{"compound": "CdSnO2", "space_group": "P4/nmm, tetragonal", "method": "DFT (PBE)", "volume [Å³ per atom]": 21}
{"compound": "Cd3ZnSe2Te2", "space_group": "P3m1", "system": "-4.5% uniaxial strain along [0001]", "method": "Stillinger-Weber (force field)", "volume [Å³ per atom]": 29}
{"compound": "Mo", "space_group": "Im-3m", "system": "at 1.5 GPa", "experiment": "Mo (Im-3m) at ambient pressure: volume 15.59 Å³/atom (diffraction)", "method": "r2SCAN meta-GGA", "volume [Å³ per atom]": 16}
{"compound": "Sb2GaP2As", "space_group": "P3m1, trigonal", "method": "PET-MAD-S 1.6 (machine-learned potential)", "volume [Å³ per atom]": 30}
{"compound": "ordered Mg0.5Cd0.5Se", "space_group": "R3m, rhombohedral", "method": "PET-OMAD-S (machine-learned potential)", "volume [Å³ per atom]": 27}
{"compound": "La2Ag3Pd3Al4", "space_group": "Amm2, orthorhombic", "method": "vdW-DF-C09", "volume [Å³ per atom]": 19}
{"compound": "RhCu3", "space_group": "Cmme", "method": "DFT (PBEsol)", "volume [Å³ per atom]": 12}
{"compound": "GeBi2Te4", "space_group": "R3m, rhombohedral", "system": "+1.5% biaxial strain parallel to (0001)", "experiment": "unstrained GeBi2Te4 (R-3m): volume 29.61 Å³/atom (diffraction)", "method": "optB88-vdW", "volume [Å³ per atom]": 35}
{"compound": "TlAlSSe", "space_group": "R3m", "system": "+2.25% biaxial strain in the (0001) plane", "method": "optB88-vdW", "volume [Å³ per atom]": 24}
{"compound": "dizinc stannate", "space_group": "Pbam, orthorhombic", "method": "DFT (PBEsol)", "volume [Å³ per atom]": 12}
{"compound": "ordered TaSi0.5Ge0.5", "space_group": "Immm, orthorhombic", "method": "DFT (PBE)", "volume [Å³ per atom]": 16}
{"compound": "Pb2SnSe3", "space_group": "P-3m1", "method": "DFT (PBE)", "volume [Å³ per atom]": 29}
{"compound": "perovskite rubidium trifluoromanganate", "system": "-4.5% biaxial strain parallel to (001)", "method": "PET-OMat-S+D3(BJ) (machine-learned potential)", "volume [Å³ per atom]": 15}
{"compound": "AlB4N3As2", "space_group": "Cm", "method": "GFN1-xTB (tight binding)", "remark": "doubtful: it relaxed to a cell whose proportions differ from the given one's by over 8%", "volume [Å³ per atom]": 12}
{"compound": "hexagonal La2O3", "space_group": "P-3m1", "experiment": "La2O3 (Ia-3): volume 18.62 Å³/atom (diffraction)", "method": "r²SCAN+D4", "volume [Å³ per atom]": 16}
{"compound": "titanium nickelide", "space_group": "Pmma, orthorhombic", "system": "under 9 GPa pressure", "experiment": "TiNi (P21/m) at ambient pressure: volume 13.64 Å³/atom (diffraction)", "method": "PET-OMAD-S (machine-learned potential)", "volume [Å³ per atom]": 12}